Fe3Ni3Al2 in Pmmm; r2SCAN; optical dielectric constant (real part, 633 nm) -1.6; imaginary part of the relative permittivity at 633 nm 16
RbAgB2Cl8 in R-3; r²SCAN + SOC; valence-band spin splitting Δ_v 0.00 meV; VB spin-splitting coefficient α 0.00 eV Å; SOC-induced conduction-band spin splitting 0.00 meV; spin-splitting coefficient α_CB 0.00 eV Å
Ti2TaB4 in Immm; r2SCAN; main component V_zz of the EFG tensor at Ti -1.25 ×10²¹ V/m²; η of the EFG at Ti 0.99; unsigned quadrupole coupling constant (QCC) of Ti 7.48 MHz; position of the highest-frequency peak in the titanium NQR spectrum 1.43 MHz; main component V_zz of the EFG tensor at Ta 12.1 ×10²¹ V/m²; η of the EFG at Ta 0.31
Y2CoRhGa4 in Amm2; r2SCAN; calculated band gap E_g 0.00 eV
Sr2RhO4 in I4/mmm; r2SCAN; average spin moment per Rh atom including induced moments 1.07 Bohr magnetons
Y2Pd4Au3 in C2/m; r2SCAN; worst-axis ρ_0λ 28.8 ×10⁻¹⁶ Ω m²
Ti2Fe2Ni2GaAl in P-4m2; r2SCAN; NN Fe–Ga separation 2.53 Å; NN Ni–Al separation 2.53 Å; NN Ti–Fe separation 2.53 Å; NN Ti–Ni separation 2.53 Å
Cs3LuAs2 in Ibam; r²SCAN+rVV10; volume 41.0 Å^3/atom
C38H12F10N4 in P-1; r²SCAN+rVV10; average Bader volume per C atom 9.2 Å³; average Bader volume per H atom 6.4 Å³; average Bader volume per N atom 12.8 Å³; average Bader volume per F atom 16.1 Å³
RbZnInAs2 in C2/m; r²SCAN + SOC; valence-band spin splitting Δ_v 0.00 meV; VB spin-splitting coefficient α 0.00 eV Å; SOC-induced conduction-band spin splitting 0.00 meV; spin-splitting coefficient α_CB 0.00 eV Å
IrPtCuGa in F-43m; r2SCAN; R at λ = 450 nm 51 %; R at λ = 550 nm 51 %; R at λ = 633 nm 55 %; R at λ = 650 nm 56 %
ordered BaTe0.25S0.75 in Cmmm; r²SCAN+rVV10; shear modulus 23.9 GPa; Young's modulus 60.3 GPa; ν 0.26; mass density 4.56 g/cm3; K 41.9 GPa; A_U 1.1
Cs3Sb2Br3Cl6 in P-3m1; r²SCAN+rVV10; volume 34.3 Å^3/atom
SiPN3 in Cc; r2SCAN; mean Bader effective charge Q_B of Si 3.23 e; mean Bader effective charge Q_B of P 3.62 e; mean Bader effective charge Q_B of N -2.28 e
Zr2PS in R3m; r2SCAN; interband ε_2 at 0.5 eV 36; interband ε_2 at 0.75 eV 46; interband ε_2 at 1 eV 34; interband ε_2 at 1.25 eV 24; interband ε_2 at 1.5 eV 22; interband ε_2 at 2 eV 18
YAgAl3 in I4mm; r2SCAN; main component V_zz of the EFG tensor at Y 4.76 ×10²¹ V/m²; η of the EFG at Y 0.00; main component V_zz of the EFG tensor at Ag -3.07 ×10²¹ V/m²; η of the EFG at Ag 0.00
W7Cr6 in R-3m; r2SCAN (remark: metallic, and in good metals electrons carry most of the heat); bulk modulus divided by modulus of rigidity 3.38; longitudinal wave velocity 5.36 km/s; sound velocity v_T (shear mode) 2.47 km/s; v_m 2.78 km/s; θ_Debye 344 K; theoretical minimum κ_L 0.99 W/(m K)
Hf3Ir7Si4 in C2/m; r2SCAN; lightness (L*) 75; color coordinate a* 0.00; CIELAB b* (+ yellow, − blue) 1; CIELAB chroma C* 1
ordered KTe0.5Se1.5 in P21/c; r²SCAN+rVV10; E(VB) − E(VB−1) 0.00 eV
KCeSiS4 in P21; HSE06; calculated band gap E_g 3.50 eV [expt.: band gap = 2.68 eV (powder, diffuse reflectance)]
BiRh2O5 in Cmcm; r2SCAN; E_f -1.00 eV per atom
HfTaC2 in P4/mmm; r2SCAN; shear modulus 221 GPa; Young's modulus 531 GPa; ν 0.20; mass density 13.6 g/cm3; K 293 GPa; A_U 0.07 [expt.: HfTaC2 (alloy, Fm-3m): Young's modulus = 549 GPa (95.7% dense); Ta0.5Hf0.5C (alloy, rock salt, Fm-3m): density = 13.6 g/cm³ (X-ray diffraction)]
K2Zn4Mn2Si4O15 in Imm2; r²SCAN+U; largest local spin moment inside an integration sphere 4.02 Bohr magnetons; min E(other magnetic orders) − min E(altermagnetic orders) -0.4 meV per magnetic atom
Y4Ir3Cu in P4/mmm; r2SCAN; net spin moment 0.05 Bohr magnetons per atom
MgCuAg2 in I-4m2; r2SCAN; width of the hyperbolic frequency range 0.00 eV; mean imaginary part of the interband dielectric function from 800 to 2500 nm 13
Y3HfRu4 in P4/mmm; r2SCAN; worst-axis ρ_0λ 13.3 ×10⁻¹⁶ Ω m²
C18H20 in P21/c; r²SCAN+rVV10 shifted to the HSE06 gap; threshold energy for direct absorption of 1 per micrometer 5.31 eV; calculated blueshift of the absorption onset from the bandgap 0.02 eV; threshold energy for direct absorption of 10 per micrometer 5.38 eV; optical absorption coefficient for vertical transitions at a wavelength of 589 nm 0.00 per μm; ideal PCE at 0.5 μm absorber thickness (direct transitions only) 0.0 %
SrCoPuO6 in P-31c; r²SCAN+U; E_f -2.34 eV per atom
Tl6SeI4 (thallium selenoiodide) in P4/mnc; r²SCAN+rVV10; convex hull distance ΔE_hull 0.0 meV per atom; cohesive energy E_c 2.71 eV per atom; mass density 7.46 g/cm3; formation enthalpy with spin-orbit coupling -0.576 eV per atom [expt.: density = 7.4 g/cm³ (tetragonal), formation enthalpy = -609.7 kJ/mol (298 K, EMF)]
SrMgGa3 in Cmcm; r2SCAN; interband ε_2 at 3 eV 16; interband ε_2 at 5 eV 5.1
ScMgAu4Al2 in R-3m; r2SCAN; main component V_zz of the EFG tensor at Sc -0.44 ×10²¹ V/m²; η of the EFG at Sc 0.00; unsigned quadrupole coupling constant (QCC) of Sc 2.36 MHz; position of the highest-frequency peak in the scandium NQR spectrum 0.506 MHz; main component V_zz of the EFG tensor at Mg 0.05 ×10²¹ V/m²; η of the EFG at Mg 0.00
FeAmI6 in C2/m; r²SCAN+U+rVV10; net spin moment 0.12 Bohr magnetons per atom